First-principles data

Q: What does r²SCAN give for a neutral La vacancy in La3MnGaS7 [P63] (24-atom cell, from the pure elements) (remark: not the ground state)?
A: The E$_{form}$ is 8.18 eV.

Q: What does r²SCAN give for the (010) surface plane of Ca$_2$GaSi [Amm2, no. 38] (4.4 Å slab)?
A: The specific surface energy is 0.93 J/m².

Task: estimate the MACE-MPA-0 (machine-learned potential) result for NiRh2S4 [Fd-3m].
Answer: mean atomic volume 16.4 Å³/atom

Q: What does GGA-PBEsol give for As substituting for Si in ZrPdSi [Pnma] (1 in 8)?
A: The substitutional energy is 0.06 eV.

Q: What does GGA-PBEsol give for HfTiPdCu [P4mm, no. 99]?
A: The DOS within ~0.2 eV of E$_F$ is 0.543 states/eV per atom, the shear modulus (VRH average) is 66.05 GPa, the E$_{Hill}$ is 173.1 GPa, the elastic stiffness constant C$_{11}$ is 201.6 GPa, the elastic stiffness constant C$_{12}$ is 125.2 GPa and the elastic stiffness constant C$_{13}$ is 125.0 GPa.

Task: estimate the LDA result for CoPt$_5$ [P4/mmm, no. 123].
Answer: DOS within ~0.2 eV of E$_F$ 1.436 states/eV per atom, degree of spin polarisation around E$_F$ -5.51 % and maximum local spin moment 1.814 μ_B

Q: What does HSE12s give for the (100) surface plane of ScTiIr [Pnma, no. 62] (9.7 Å slab)?
A: The computed band gap is 0.00 eV.

Task: estimate the r2SCAN+rVV10 result for the (10$\bar{1}$0) surface plane of Sc$_4$Pd$_2$AgIn [R$\bar{3}$m, no. 166] (6.8 Å slab) (remark: doubtful: it includes the strain energy of another functional's geometry).
Answer: specific surface energy 1.52 J/m²

Q: What does r²SCAN give for the Bi$_{\mathrm{Si}}$ defect (6-fold site) in BaSi$_4$O$_9$ [P$\bar{6}$c2, no. 188] (substituted fraction x = 1/8) (remark: doubtful: two programs disagree under PBEsol)?
A: The substitutional energy is 6.77 eV.

Task: estimate the HSE result for RuPtNi$_3$Al$_5$ [P4mm, no. 99] (remark: doubtful: it includes the strain energy of another functional's geometry).
Answer: heat of formation -0.85 eV atom⁻¹

Q: What does SOGGA11 give for Ga substituting for Ge in Sn2GeSi2 [C2/m] (1 in 6)?
A: The computed electronic gap between occupied and empty levels is 0.000 eV.

Task: estimate the GGA-PBEsol result for body-centered cubic Ag.
Answer: mean atomic volume 16.8 Å³/atom
In the lab, Ag (Fm-3m) shows a volume of 17.06 Å³/atom (diffraction).

Task: estimate the HSE result for the (010) surface plane of In$_2$Ga$_2$STe$_5$ [Cm, no. 8] (8.3 Å slab).
Answer: avg. NN distance r$_{NN}$ 2.555 Å, z$_{max}$ − z$_{min}$ of the slab's atomic positions 8.782 Å and shortest nearest-neighbor distance 2.390 Å

Q: What does r²SCAN give for NbRhAl$_2$ [Cmmm, no. 65]?
A: The unit-cell parameter a is 4.157 Å, the unit cell dimension b is 4.158 Å, the unit-cell parameter c is 6.901 Å, the theoretical density is 6.955 g cm⁻³, the avg. NN distance r$_{NN}$ is 2.632 Å and the average distance from Nb to its 12 nearest neighbors is 2.885 Å.

Task: estimate the r²SCAN result for the (11$\bar{2}$0) surface plane of RuCoPbO$_6$ [P312, no. 149] (7.6 Å slab) (remark: doubtful).
Answer: IP 6.21 eV

Task: estimate the r²SCAN result for the (11$\bar{2}$0) surface plane of Rh$_3$NiAl$_6$ [P3m1, no. 156] (6.2 Å slab).
Answer: specific surface energy 1.71 J/m²

Task: estimate the LDA result for the P$_{\mathrm{Si}}$ defect (site 4 of 5) in Si$_4$C [C2, no. 5] (substituted fraction x = 1/32) (remark: doubtful: it includes the strain energy of another functional's geometry).
Answer: substitutional energy 0.89 eV

Task: estimate the r²SCAN result for the (100) surface of VNbO4 [Cmm2] (13.1 Å film) (remark: doubtful: it includes the strain energy of another functional's geometry).
Answer: specific surface energy 0.81 J/m²

Q: What does LAK give for Sc3RhGaAl2Ge2 [Amm2]?
A: The DOS within ~0.4 eV of E$_F$ is 0.312 states/eV per atom.

Task: estimate the HSE result for the v$_{\mathrm{Ca}}^{0}$ defect (next to 3 In, 3 Ir and 7 Sn) in Ca$_2$Ir$_2$InSn$_3$ [Cm, no. 8] (pure-element reservoirs, 32-atom supercell) (remark: doubtful: it includes the strain energy of another functional's geometry).
Answer: E$_{form}$ 2.90 eV

Q: What does SOGGA give for the (100) surface plane of Zr$_2$Co$_2$Al [P4/mbm, no. 127] (13.7 Å slab) (remark: doubtful: it includes the strain energy of another functional's geometry)?
A: The specific surface energy is 2.34 J/m².

Q: What does r2SCAN+rVV10 give for the (001) surface of TlMnCl3 [Pnma] (21.7 Å film)?
A: The maximum local spin moment is 4.523 μ_B.

Task: estimate the LDA result for La2InGe2 [P4/mbm] (remark: doubtful: it includes the strain energy of another functional's geometry).
Answer: heat of formation -0.80 eV atom⁻¹

Q: What does MS1 give for LaMo$_{11}$Ir$_4$ [Immm, no. 71] (near configuration) (remark: doubtful: it includes the strain energy of another functional's geometry)?
A: The E(pair) − E(isolated defects) is -0.706 eV.

Task: estimate the GGA-PBEsol result for the (010) surface plane of anticotunnite Li$_2$S (7.5 Å slab).
Answer: IP 4.77 eV

Q: What does HSE give for CoPdNi2 [P-6m2]?
A: The DOS within ~0.2 eV of E$_F$ is 0.410 states/eV per atom, the degree of spin polarisation around E$_F$ is -41.37 % and the maximum local spin moment is 2.194 μ_B.

Q: What does r2SCAN+SOC give for Sc$_3$ZnAl$_3$Si$_2$ [P$\bar{6}$2m, no. 189]?
A: The DOS within ~0.4 eV of E$_F$ is 0.445 states/eV per atom.

Task: estimate the SOGGA11 result for Zn$_3$V$_2$O$_8$ [R$\bar{3}$m, no. 166].
Answer: mean atomic volume 11.8 Å³/atom

Q: What does r²SCAN give for the (11$\bar{2}$0) surface plane of Ti$_4$SnC$_2$P [P$\bar{6}$m2, no. 187] (6.3 Å slab)?
A: The avg. NN distance r$_{NN}$ is 2.189 Å, the z$_{max}$ − z$_{min}$ of the slab's atomic positions is 5.390 Å and the shortest nearest-neighbor distance is 1.976 Å.

Task: estimate the GGA-PBEsol result for the (110) surface plane of Zr$_6$C$_3$O$_2$ [C2/m, no. 12] (9.4 Å slab).
Answer: DOS within ~0.2 eV of E$_F$ 0.568 states/eV per atom

Task: estimate the r²SCAN result for the (100) surface of BaInP [Pnma] (7.6 Å film) (remark: doubtful).
Answer: DOS within ~0.2 eV of E$_F$ 0.306 states/eV per atom

Task: estimate the PET-MAD-S 1.6 (machine-learned potential) result for Ti$_5$RhSb$_2$ [I4/mcm, no. 140].
Answer: mean atomic volume 17.8 Å³/atom
Measurements on it find a volume of 18.26 Å³/atom (diffraction).